DFT results

MoNbNi₆ in Pmm2 (superlattice period 1 + 1) was studied in PET-OMat-S (machine-learned potential), where its volume equals 12.1 Å³/atom. Within DFT-PBE, aluminum nitride in F-43m is found to have a volume of 10.7 Å³/atom. In experiments on AlN (P63mc), the volume is 10.43 Å³/atom (diffraction). Within DFT (r2SCAN), I₆KPb₂Tl in Amm2 (superlattice period 1 + 1) is found to have a volume of 42.6 Å³/atom. Within PET-OMAD-S+D3(BJ) (machine-learned potential), ordered Mo₀.₅W₀.₅SSe₀.₇₅Te₀.₂₅ in Pm (superlattice period 1 + 1) is found to have a volume of 18.1 Å³/atom. Within PET-MAD-S 1.6 (machine-learned potential), yttrium scandate in P-3m1 (superlattice period 2 + 2) is found to have a volume of 12.3 Å³/atom. Al₄CoNi₃Si₄ in P2₁/m (superlattice period 4 + 4) was studied in MACE-MPA-0 (machine-learned potential), where its volume equals 14.1 Å³/atom. ordered Hf₀.₅Ti₀.₅C in P4/mmm was studied in DFT-PBEsol, where its volume equals 11.2 Å³/atom. Ga3AlP2SbAs in Pm (2 + 2 superlattice) was studied in PET-OMat-S (machine-learned potential), where its volume equals 23.7 Å³/atom.